We ran PBEsol with spin–orbit coupling on Ga<sub>2</sub>PtLi (Fm-3m) and found that its resistivity ρ at 300 K is 12.0 μΩ·cm. When Sn<sub>4</sub>Ni<sub>3</sub> (C2/m) is calculated with PBEsol with spin–orbit coupling, the resistivity ρ at 300 K is 13.0 μΩ·cm. In experiments on it, the resistivity is 28.5 μΩ cm (polycrystal, 295 K, van der Pauw). When SnNi<sub>2</sub>Y<sub>2</sub> (Immm) is calculated with PBEsol with spin–orbit coupling, the resistivity ρ at 300 K is 36.0 μΩ·cm. When half-Heusler BiNiZr is calculated with r²SCAN, the resistivity ρ at 300 K is 52.0 μΩ·cm. When C15 Fe<sub>2</sub>Hf (Fd-3m) is calculated with PBEsol, the resistivity ρ at 300 K is 20.0 μΩ·cm. We ran r²SCAN on Al<sub>4</sub>Sr (I4/mmm) and found that its resistivity ρ at 300 K is 22.0 μΩ·cm. We ran PBEsol with spin–orbit coupling on PtSbS (P2<sub>1</sub>3) and found that its resistivity ρ at 300 K is 73.0 μΩ·cm. When ErSi (Cmcm) is calculated with r²SCAN, the resistivity ρ at 300 K is 22.0 μΩ·cm. When FeSi-type SnRh is calculated with r²SCAN, the resistivity ρ at 300 K is 48.0 μΩ·cm. We ran r²SCAN on AuCu3-type In<sub>3</sub>Sc (Pm-3m) and found that its resistivity ρ at 300 K is 15.0 μΩ·cm. When SrRh2Sn2 (P4/nmm) is calculated with r²SCAN, the resistivity ρ at 300 K is 36.0 μΩ·cm. We ran r²SCAN on PdAsS (P2<sub>1</sub>3) and found that its resistivity ρ at 300 K is 54.0 μΩ·cm. We ran PBEsol with spin–orbit coupling on Ga<sub>3</sub>Ir<sub>2</sub>Ti<sub>3</sub> (P-62m) and found that its resistivity ρ at 300 K is 86.0 μΩ·cm. We ran r²SCAN on TaN (P-62m) and found that its resistivity ρ at 300 K is 12.0 μΩ·cm. When it is measured, the resistivity is 128 μΩ cm (ε). We ran r²SCAN on HoNiGe3 (Cmmm) and found that its resistivity ρ at 300 K is 29.0 μΩ·cm. We ran r²SCAN on D019 Ir<sub>3</sub>Mo and found that its resistivity ρ at 300 K is 15.0 μΩ·cm. We ran r²SCAN on Rh<sub>3</sub>PrB<sub>2</sub> (P6/mmm) and found that its resistivity ρ at 300 K is 36.0 μΩ·cm. We ran r²SCAN on Ti3AlC2 (P63/mmc) and found that its resistivity ρ at 300 K is 17.0 μΩ·cm. In experiments on Ti3AlC2 (P63/mmc), the resistivity is 35.3 μΩ cm (polycrystal, 300 K). When SrMg (Pm-3m) is calculated with r²SCAN, the resistivity ρ at 300 K is 19.0 μΩ·cm. When NdAg2In (Fm-3m) is calculated with r²SCAN, the resistivity ρ at 300 K is 28.0 μΩ·cm. We ran PBEsol with spin–orbit coupling on GaCoTh (P-62m) and found that its resistivity ρ at 300 K is 52.0 μΩ·cm. We ran r²SCAN on Al<sub>4</sub>ZrC<sub>4</sub> (P-3m1) and found that its resistivity ρ at 300 K is 96.0 μΩ·cm. When Al<sub>9</sub>Ag<sub>2</sub>Y<sub>3</sub> (Immm) is calculated with r²SCAN, the resistivity ρ at 300 K is 31.0 μΩ·cm. We ran r²SCAN on Ga<sub>3</sub>PtBa<sub>4</sub> (Pmm2) and found that its resistivity ρ at 300 K is 220.0 μΩ·cm.